Q: What does PET-MAD (a learned potential that was trained on r2SCAN), at its own relaxed structure and not DFT's give for 1T-ZrS₂ (#164)?
A: The E_f is -1.80 eV/atom.
As measured, ZrS2 (P-3m1) has a formation enthalpy of -577.4 kJ/mol (hexagonal, 298 K).

Task: estimate the LAK result for Mn₅Si₃O₁₂ (#230).
Answer: E_f -2.50 eV/atom

Q: What does rev-vdW-DF2 give for Mn5Si3-type Ti₅Si₃?
A: The E_f is -0.77 eV/atom.
In the lab, Ti5Si3 (P63/mcm) shows a formation enthalpy of -138.4 kcal/mol (298 K).

Task: estimate the rVV10 result for Cr₃B₄ (chromium boride) (#71).
Answer: E_f -0.40 eV/atom
Experimentally, it has a formation enthalpy of -281.2 kJ/mol (orthorhombic, 298 K).

Task: estimate the r2SCAN+rVV10 result for La₄FeSb₂Se₁₀ (#57).
Answer: E_f -1.51 eV/atom

Q: What does r²SCAN give for Li₂In₂SiS₆ (#9)?
A: The E_f is -1.04 eV/atom.

Q: What does revPBE+D3 give for berthierite (FeSb₂S₄) (remark: D3 may have made this false)?
A: The E_f is -0.39 eV/atom.
When it is measured, the formation enthalpy is -0.3793 eV/atom (298.15 K, critical compilation of equilibrium and calorimetric data).

Q: What does GGA-PBEsol give for Cr₂(SO₄)₃ (#148)?
A: The E_f is -1.58 eV/atom.
Experiment gives Cr2(SO4)3 (R-3) a formation enthalpy of -2949.7 kJ/mol (298 K).

Task: estimate the MS2 result for KB6 (Pm-3m).
Answer: E_f -0.04 eV/atom

Task: estimate the vdW-DF2 result for Tl2TeI6 (P21/c).
Answer: E_f -0.43 eV/atom

Task: estimate the HSE result for MnI2 (P-3m1).
Answer: E_f -0.95 eV/atom
Measurements on it find a formation enthalpy of -243 kJ/mol, or -0.84 eV/atom (298 K).

Q: What does r2SCAN0 give for delafossite CuCrO₂?
A: The E_f is -1.92 eV/atom.
As measured, it has a formation enthalpy of -670.8 kJ/mol (delafossite 3R, powder, 298 K, third-law analysis of literature emf data with measured heat capacity).

Q: What does HSEsol give for MgNi₃C (magnesium nickel carbide) (#221)?
A: The E_f is -0.16 eV/atom.

Task: estimate the r2SCAN, corrected for spin-orbit coupling result for CsAg₅Te₃ (cesium silver telluride) (#136).
Answer: E_f -0.36 eV/atom

Q: What does HSEsol give for Ho-211 (BaHo₂CuO₅)?
A: The E_f is -2.96 eV/atom.

Task: estimate the vdW-DF3-opt2 result for intermetallic GdPt (#62).
Answer: E_f -1.24 eV/atom
Experimentally, it has a formation enthalpy of -218.6 kJ/mol (powder, direct synthesis calorimetry).